Computed values

## Ni3PdGeSi3 (R3, #146)
PET-OMat-S (machine-learned potential) results
volume per atom: 12.7 Å³/atom

## VNiO4 (Imma, #74)
CHGNet 0.3.0 (machine-learned potential) results
volume per atom: 10.3 Å³/atom

## AlIn2P2As (P3m1, #156)
DFT (LDA) results
volume per atom: 23.9 Å³/atom

## Pt, -3.6% uniaxial deformation along [001]
EAM (force field) results
volume per atom: 15.0 Å³/atom
lab value: unstrained Pt (Fm-3m): volume 15.08 Å³/atom (diffraction)

## Si2Ge3 (R3m), at 3 GPa
PET-OMAD-S (machine-learned potential) results
volume per atom: 20.7 Å³/atom

## Ir3MoSi5 (P3m1, #156)
r2SCAN+rVV10 results
volume per atom: 15.6 Å³/atom

## AlFeRuTi (F-43m, #216)
WC results
volume per atom: 13.0 Å³/atom

## Fe2Zr2Ta3 (C2/m, #12), +2.4% (001) biaxial strain
DFT (PBEsol) results
volume per atom: 17.2 Å³/atom

## Sc2S2Te (Immm, #71), +1.5% (001) biaxial strain
PET-MAD-S 1.6 (machine-learned potential) results
volume per atom: 25.9 Å³/atom

## HgNb3Ta2 (Cmmm, #65)
MACE-MPA-0 (machine-learned potential) results
volume per atom: 18.6 Å³/atom

## Co2USi2 (Fmmm, #69)
DFT (PBEsol) results
volume per atom: 13.9 Å³/atom

## Mo2InCsO8 (P-3m1, #164), -1.2% uniaxial deformation along [11-20]
DFT (r2SCAN) results
volume per atom: 20.2 Å³/atom

## Hg3Be2SSe4 (I-4m2, #119)
DFT (PBEsol) results
volume per atom: 22.9 Å³/atom

## ordered Cd0.4Zn0.6Se (I-4m2, #119)
DFT (PBEsol) results
volume per atom: 24.5 Å³/atom

## Al2Mo5C2N (R-3m, #166), P = 10 GPa
DFT (PBEsol) results
volume per atom: 12.0 Å³/atom

## Ti6CuCo5 (Cmmm, #65), +2% (100) biaxial strain
MACE-MPA-0 (machine-learned potential) results
volume per atom: 13.6 Å³/atom

## Si3GeC4 (Amm2), at 3 GPa
DFT (PBEsol) results
volume per atom: 11.0 Å³/atom

## AlNiCo (I4mm, #107)
revTPSS results
volume per atom: 11.2 Å³/atom

## Zn3CuO4 (P-43m)
SevenNet-0 (machine-learned potential) results
volume per atom: 12.3 Å³/atom

## GaCu2CoSc4 (R-3m, #166), -1.2% (10-10) biaxial strain
PET-OMat-S (machine-learned potential) results
volume per atom: 16.9 Å³/atom

## Zn2Rh3As (P-3m1, #164)
r2SCAN-L results
volume per atom: 13.9 Å³/atom

## WAs (Pnma, #62)
mBEEF results
volume per atom: 15.7 Å³/atom

## Pd2Ni9Fe (P4/mmm, #123)
DFT (r2SCAN) results
volume per atom: 11.5 Å³/atom

## Sc2O3 (C2/m, #12)
rigid-ion Morse (force field) results
volume per atom: 12.2 Å³/atom
lab value: Sc2O3 (Ia-3): volume 11.96 Å³/atom (diffraction)